Simulation summary

When Ag₂TiSe₃ (space group Imm2) is calculated with DFT (r2SCAN), the energy of formation is -0.64 eV per atom.
We ran DFT (r2SCAN) on Be₃Cd₂Zn₂Te₇ (space group R3m) and found that its energy of formation is -0.46 eV per atom.
We ran MACE-MPA-0 (machine-learned potential) on Ti₄MoCu₃ (space group P4/mmm) and found that its energy of formation is -0.10 eV per atom.
When Mg2Bi2O7 (space group C2/m) is calculated with SCAN+rVV10, the energy of formation is -1.51 eV per atom.
We ran WC on Li6SbO5I (space group F-43m) and found that its energy of formation is -1.83 eV per atom.
When RbIBr₂ (space group P6₃/mmc) is calculated with DFT-PBEsol, the energy of formation is -1.11 eV per atom.
When HfTiO4 (space group P21/m) is calculated with hybrid DFT (HSE06) (remark: doubtful: it includes the strain energy of another functional's geometry), the energy of formation is -3.42 eV per atom. Experiment gives HfTiO4 (orthorhombic alpha-PbO2 type, disordered, Pbcn) a formation enthalpy of -3.513 eV/atom (powder, 298 K, oxide-melt solution calorimetry with tabulated oxide enthalpies).
When Ti₃Zn₂Al (space group P4/mmm) is calculated with r2SCAN+SOC, the energy of formation is -0.30 eV per atom.
We ran DFT (r2SCAN) on LaPt2AgSi2 (space group P-3m1) and found that its energy of formation is -0.81 eV per atom.
We ran r2SCAN+SOC on Si3As4 (space group P63/m) and found that its energy of formation is 0.18 eV per atom.
We ran WC on Ga₄B₂N₄AsP (space group Cm) (remark: doubtful: it includes the strain energy of another functional's geometry) and found that its energy of formation is -0.37 eV per atom.
When TaRuAs (space group F4̄3m) is calculated with PET-OMat-S (machine-learned potential), the energy of formation is -0.36 eV per atom.
When Ca₄ZnCdAs₄ (space group Cm) is calculated with r2SCAN+D3(BJ) (remark: doubtful: it includes the strain energy of another functional's geometry), the energy of formation is -1.15 eV per atom.
When Ca2CdZnSe4 (space group R3m) is calculated with DFT (LDA), the energy of formation is -1.10 eV per atom.
We ran DFT (r2SCAN) on Sn₂Cd₃Se₂Te₃ (space group R3m) and found that its energy of formation is -0.42 eV per atom.
We ran DFT (r2SCAN) on Ag₄SnSb (space group P4/mmm) and found that its energy of formation is 0.10 eV per atom.
We ran LAK on Mg6Si2N (space group Fm-3m) (remark: doubtful: it includes the strain energy of another functional's geometry) and found that its energy of formation is -0.21 eV per atom.
We ran DFT (r2SCAN) on Ca₃YLu₂Co₆ (space group Cmmm) and found that its energy of formation is 0.30 eV per atom.
When Hf₃ZrTi₂N₆ (space group P6̄m2) is calculated with rVV10, the energy of formation is -1.69 eV per atom.
We ran PET-OMat-S (machine-learned potential) on Hf₃TiPd₂ (space group P4mm) and found that its energy of formation is -0.50 eV per atom.
When K2NiF4-type Rb₂MnF₄ is calculated with DFT-PBEsol, the energy of formation is -2.58 eV per atom.
We ran vdW-DF-cx on La₂Y₂PSbBi₂ (space group P2/m) (remark: doubtful: it includes the strain energy of another functional's geometry) and found that its energy of formation is -1.18 eV per atom.
When In2AsSb (space group P4/nmm) is calculated with hybrid DFT (HSE06) (remark: doubtful: it includes the strain energy of another functional's geometry), the energy of formation is -0.02 eV per atom.
When CdZn₆O₇ (space group R3m) is calculated with DFT-PBEsol, the energy of formation is -1.38 eV per atom.